Calculated properties

Zr2SiGe (Pmmm)
functional: PBEsol
density of states within about 0.4 eV of the Fermi energy: 0.498 states/eV per atom

MoWS3Se (P3m1), neutral Mo vacancy (next to 3 S and 3 Se), 36-atom cell
functional: LDA
computed HOMO-LUMO gap: 0.000 eV

ScInN2 (C2/m)
functional: optB88-vdW
remark: doubtful: it includes the strain energy of another functional's geometry
heat of formation: -0.95 eV per atom

TaCu$_3$Te$_3$Se (R3m)
functional: PBEsol
mean atomic volume: 24.4 Å^3/atom

ordered ZnS$_{0.6}$Se$_{0.4}$ (R3m), (11-20) facet, 7.7 Å thick film
functional: PBEsol
CBM depth below vacuum: 3.62 eV

GeSi$_2$O$_6$ (C2)
functional: PBEsol
lattice parameter a: 8.661 angstrom
lattice constant b: 4.924 angstrom
cell parameter along the c axis: 5.506 angstrom

CoRuSi$_2$ (P2$_1$)
functional: PBE
density of states within about 0.2 eV of the Fermi energy: 0.315 states/eV per atom
degree of spin polarisation around E$_F$: -19.73 %
highest spin moment of any atom: 0.802 μ_B

IrMn$_3$N (R-3m)
functional: PBE+rVV10L
remark: not the ground state
density of states within about 0.4 eV of the Fermi energy: 1.103 states/eV per atom
degree of spin polarisation around E$_F$: 21.86 %
highest spin moment of any atom: 2.822 μ_B

Cu$_2$NiCo$_2$ (P3m1)
functional: PBEsol
lattice parameter a: 2.473 angstrom
cell parameter along the c axis: 20.30 angstrom

Co (Fd-3m)
functional: SevenNet-0 (machine-learned potential)
mean atomic volume: 11.4 Å^3/atom
expt.: Co (Fm-3m): volume 11.13 Å³/atom (291 K, diffraction)

AlMg (R-3m), (10-10) facet, 14.0 Å thick film
functional: SevenNet-0 (machine-learned potential)
γ$_{surf}$: 0.54 J m⁻²

ordered W$_{0.5}$Mo$_{0.5}$Si$_2$ (P2$_1$/m)
functional: r2SCAN
lattice parameter a: 4.517 angstrom
lattice constant b: 4.539 angstrom
cell parameter along the c axis: 7.847 angstrom
cell angle beta (conventional cell): 90.30 deg

Al$_2$Mg$_3$S$_6$ (Pnnm)
functional: PET-MAD-S 1.6 (machine-learned potential)
heat of formation: -1.50 eV per atom

Al$_5$P$_3$N$_2$ (R3m), (11-20) facet, 7.2 Å thick film
functional: HSE06
CBM depth below vacuum: 3.61 eV

alpha-Ti (P63/mmc), neutral Ti vacancy, 36-atom cell, from the pure elements
functional: r2SCAN
E$_f$: 2.33 eV
expt.: Ti (P63/mmc): vacancy formation energy 1.27 eV

delafossite CoPdO$_2$, (11-20) facet, 7.0 Å thick film
functional: PBEsol
density of states within about 0.2 eV of the Fermi energy: 0.547 states/eV per atom

ordered GaP$_{0.5}$As$_{0.5}$ (P-4m2), (100) facet, 9.8 Å thick film
functional: PBEsol
γ$_{surf}$: 0.78 J m⁻²

ordered Hf$_{0.5}$Ti$_{0.5}$Se$_2$ (C2/m)
functional: rVV10
mean atomic volume: 24.2 Å^3/atom

Na3As-type Na$_3$Sb
functional: SCAN
computed direct band gap: 0.928 eV
expt.: band gap 1.1 eV (hexagonal, n-type photocathode)

layered NbLiO$_2$, neutral $\mathrm{O_{i}}$ center, supercell size: 32 atoms, reference: pure elements
functional: MACE-MPA-0+D3(BJ) (machine-learned potential)
E$_f$: 0.43 eV

VMoW$_2$S$_8$ (Pmm2), $\mathrm{Fe_{W}}$ center (site 1 of 2), 1/4 substitution
functional: PBE+D3(BJ)
density of states within about 0.4 eV of the Fermi energy: 0.379 states/eV per atom
degree of spin polarisation around E$_F$: 27.57 %
M$_{tot}$ per cell: 1.493 μ_B
highest spin moment of any atom: 1.340 μ_B

rocksalt ScSb (Fm-3m), (001) facet, 5.9 Å thick film
functional: PBE
average nearest-neighbor distance ⟨d$_{NN}$⟩: 2.915 angstrom
vertical distance between the film's topmost and bottommost nuclei: 3.319 angstrom
minimum atomic pair distance r$_{min}$: 2.915 angstrom

Pt$_3$NiGeSi$_3$ (Pm)
functional: PBE
ρ$_{calc}$: 11.11 g/cm³
average nearest-neighbor distance ⟨d$_{NN}$⟩: 2.421 angstrom
lattice parameter a: 5.545 angstrom
lattice constant b: 3.596 angstrom
cell parameter along the c axis: 6.005 angstrom
cell angle beta (conventional cell): 90.56 deg

AlCo$_2$Nb (P4/mmm), (110) facet, 7.9 Å thick film
functional: r2SCAN
remark: doubtful: it includes the strain energy of another functional's geometry
γ$_{surf}$: 2.61 J m⁻²